| Crystal | Symmetry | System | observed | Functional | Remark | Result |
|---|---|---|---|---|---|---|
| Al4N3P | #38 | - | - | DFT-HSE06 | doubtful | calculated smallest direct gap 0.211 eV |
| InAlTe2 | #62 | - | - | DFT-HSE06 | - | calculated smallest direct gap 0.353 eV |
| CsLuTe2 | #194 | - | - | DFT-r2SCAN | - | calculated smallest direct gap 2.360 eV |
| caesium hexafluorogermanate (Cs2GeF6) | #225 | - | - | evGW@r2SCAN | - | calculated smallest direct gap 12.09 eV |
| černýite (copper cadmium tin sulphide) | - | under uniaxial strain of -0.5% in the [110] direction | unstrained Cu2CdSnS4 (tetragonal, I-42m): band gap 1.39 eV | SCAN0 | - | calculated smallest direct gap 2.037 eV |
| C8H8BrNS2 | #4 | - | - | HSE06+D3(BJ) | - | calculated smallest direct gap 2.547 eV |
| parawollastonite-type cadmium metasilicate | - | - | band gap 5.1 eV (powder, 10 K, synchrotron UV-VUV luminescence excitation edge) | DFT-PBEsol | - | calculated smallest direct gap 2.679 eV |
| IAtCl2 | #2 | - | - | TM | - | calculated smallest direct gap 1.001 eV |
| CHN5O3 | #9 | under uniaxial strain of -1.6% in the [001] direction | - | DD-r2SCANH | - | calculated smallest direct gap 7.087 eV |
| C6F8O4 | #2 | under uniaxial strain of +1.5% in the [100] direction | - | HSE06+D3 | - | calculated smallest direct gap 4.576 eV |
| bismuth disulfide (BiS2) | #12 | lattice parameters set to SbS2 values | - | HSE06+D3 | - | calculated smallest direct gap 1.447 eV |
| Ag3P11 | #8 | under an applied pressure of 4.5 GPa | - | vdW-DF3-opt1 | - | calculated smallest direct gap 1.169 eV |
| C6H4F4Br2N2 | #2 | - | - | TASK | - | calculated smallest direct gap 3.808 eV |
| Ba4Au2BiP | Pmmm | - | - | DFT-r2SCAN | - | calculated smallest direct gap 0.838 eV |
| C31H16Br2N9 | P-1 | - | - | DFT-r2SCAN | doubtful: the gap is so narrow that the bands may be crossed or inverted | calculated smallest direct gap 0.022 eV |
| α-quartz silicon(IV) oxide | - | - | SiO2 (P42/mnm): optical gap 8.75 eV (single crystal, 290 K, optical absorption threshold) | DFT-HSE06 | - | calculated smallest direct gap 8.033 eV; median energy of the optical transitions 15.87 eV |
| NaCdCO3F | #187 | - | - | PBEsol+D3(BJ) | - | calculated smallest direct gap 2.270 eV |
| α-dibismuth tritelluride | - | - | smallest direct gap 0.18 eV, hole mass 0.21 m_e (300 K) | HISS | - | calculated smallest direct gap 0.939 eV; hole mass (harmonic mean over directions) 0.153 m_e |
| LaScAl2O6 | #123 | - | - | mBJ | - | calculated smallest direct gap 2.802 eV |
| In4BP5 | #119 | - | - | LAK | - | calculated smallest direct gap 0.773 eV |
| MgCd3S2TeSe | Pm | on the lattice of MgZn3S2TeSe | - | HSEsol | - | calculated smallest direct gap 1.759 eV |
| Li2SnF6 | P312 | - | - | DFT (LDA) | - | calculated smallest direct gap 5.113 eV |
| CsLi2Cl3 | P-4m2 | - | - | MN12-SX | - | calculated smallest direct gap 6.284 eV |
| InAl3P4 | #38 | - | - | GLLB-SC | - | calculated smallest direct gap 2.582 eV |